According to HSE12s, MnRhP [P-62m] has a density of states within about 0.2 eV of the Fermi level of 0.294 states/eV per atom, a spin polarisation near the Fermi level of 7.94 % and a largest spin moment on one atom of 4.439 μB.
At the vdW-DF3-opt2 level, C3H20N4O10 [Fmm2] (at 1 GPa) (remark: doubtful) shows a hole mass (harmonic mean over directions) of 5.729 m_e.
According to DFT-r2SCAN, Th4N2Bi2SO [C222] (+0.5% biaxial strain in the (100) plane) has a volume of 23.7 Å³/atom.
According to DFT-r2SCAN, SnTeSe [Pmn21] has a shear modulus (Hill average) of 10.76 GPa, a Young's modulus (Hill average) of 28.53 GPa, a Poisson's ratio (Hill average) of 0.326, a longitudinal speed of sound in a polycrystal of 2.718 km/s, a transverse speed of sound in a polycrystal of 1.380 km/s and an elastic Debye temperature of 145.2 K.
At the PET-OMat-S (machine-learned potential) level, intermetallic Rb3CsAg2Bi2 [Pm] shows a volume of 43.0 Å³/atom.
According to DFT-PBEsol, Pt4Ni3PdAu4In4 [I4mm] has a density of states within about 0.4 eV of the Fermi level of 0.407 states/eV per atom.
At the DFT-r2SCAN level, intermetallic Co2Pt [Cmcm] (spins up-up-down-down) shows a magnetic moment of 0.00 μB/atom.
At the DFT-r2SCAN level, BeAg2GeSe4 [Ama2] shows a density of 5.425 g/cm³, a mean distance to the nearest neighbour of 2.343 Å, a lattice constant a of 8.548 Å, a lattice constant b of 8.230 Å and a lattice constant c of 10.67 Å.
At the DFT-PBEsol level, Rb2CaMgSb2 (rubidium calcium magnesium antimonide) [P-4m2] (-1% uniaxial strain along [001]) (remark: doubtful) shows a hole mass (harmonic mean over directions) of 0.822 m_e.
At the GFN1-xTB (tight binding) level, TaMo3Se8 (tantalum molybdenum selenide) [P-6m2] (+1.6% biaxial strain in the (0001) plane) (remark: doubtful: it relaxed to a cell whose proportions differ from the given one's by over 8%) shows a volume of 20.4 Å³/atom.
According to DFT-r2SCAN, tungsten(VI) oxide (WO3) [Pm-3m] has a volume of 13.8 Å³/atom. Experimentally, WO3 (P21/c) has a volume of 13.22 Å³/atom (diffraction).
According to PET-OMat-S (machine-learned potential), Ru3WGe4 (ruthenium tungsten germanide) [R3] has an elastic constant C44 of 56.90 GPa, a Poisson's ratio (Hill average) of 0.326, a longitudinal speed of sound in a polycrystal of 5.000 km/s, a transverse speed of sound in a polycrystal of 2.541 km/s and an elastic Debye temperature of 343.7 K.